Calculated properties

formula; symmetry; system; functional; result; lab value
LiBiO3; R-3; -; r2SCAN; lowest zone-center optical phonon frequency (negative if imaginary) 90.77 cm-1; -
α-GaPO4; P3121; +1.5% (0001) biaxial strain; HSE06@PBE; theoretical smallest valence-to-conduction band gap at the same k-point 6.388 eV; unstrained GaPO4 (P3121): band gap = 7.1 eV
KSbS2; C2/c; +3.38% shear strain between [001] and [010]; r2SCAN; "hole effective mass (harmonic mean over directions) 0.912 mₑ; strain energy E_s 0.583 meV atom⁻¹; tangential stress 0.186 GPa"; -
La2AlGaS6; P4/mmm; -; PBEsol; "density 4.675 g cm⁻³; mean nearest-neighbour distance 2.508 Å; lattice parameter a 4.647 Å; length of lattice vector c 9.325 Å; mean bond length between the S site and its 2 nearest neighbours 2.326 Å"; -
RuV2NbO8; Cm; -; PBE; total magnetic moment per atom 0.09 μB per atom; -
ThPt2Si2; P4/nmm; -3% biaxial strain in the (001) plane; PBEsol; volume per atom 17.2 Å3/atom; -
1T-PtSe2; -; -; r2SCAN+rVV10; lowest zone-center optical phonon frequency (negative if imaginary) 175.1 cm-1; -
Pt3Se4Te2; P3m1; -; optB88-vdW; near-Fermi-level density of states (DOS, window half-width ≈ 0.2 eV) 0.320 states/eV per atom; -
KBiHf2O6; P4/mmm; -; LDA; CBM effective mass 0.42 mₑ; -
Na5LiF6; C2/m; -1.5% uniaxial strain along [100], other dimensions held; HSE06@PBE; theoretical band gap E_g 8.56 eV; -
Li2O; Fm-3m; at 1.5 GPa; r2SCAN; "lattice parameter a 4.548 Å; density 2.110 g cm⁻³; mean nearest-neighbour distance 1.969 Å; shortest Li–neighbor distance in the first coordination shell 1.969 Å; largest Li–ligand distance in the first coordination shell 1.969 Å; relative volume change -1.596 %"; Li2O (Fm-3m) at ambient pressure: a = 4.61 Å (300 K, neutron diffraction), density = 2.013 g/cm³ (given as specific gravity)
HfTa2Ge6; C222; -3% biaxial strain in the (100) plane, other dimensions held; r2SCAN; "mean nearest-neighbour distance 2.607 Å; shortest Hf–neighbor distance in the first coordination shell 2.660 Å; largest Hf–ligand distance in the first coordination shell 2.851 Å"; -
Hf2Zr3O10; R-3m; -1% uniaxial strain along [0001]; PBE; "hole effective mass (harmonic mean over directions) 0.718 mₑ; strain energy E_s 0.666 meV atom⁻¹; uniaxial normal stress (compression negative) -1.802 GPa"; -
Ga2SeS; P3m1; -1% uniaxial strain along [11-20]; PBE+D3(BJ); volume per atom 23.0 Å3/atom; -
La2NiSnO6; P21/c; +1% (001) biaxial strain; PBE; "lattice parameter a 5.712 Å; unit-cell parameter b 5.879 Å; length of lattice vector c 9.775 Å; density 6.827 g cm⁻³; mean nearest-neighbour distance 2.160 Å; shortest O–neighbor distance in the first coordination shell 2.087 Å"; -
MoS2; -; 2D sheet; PBEsol; valence band maximum below the vacuum level 5.96 eV; -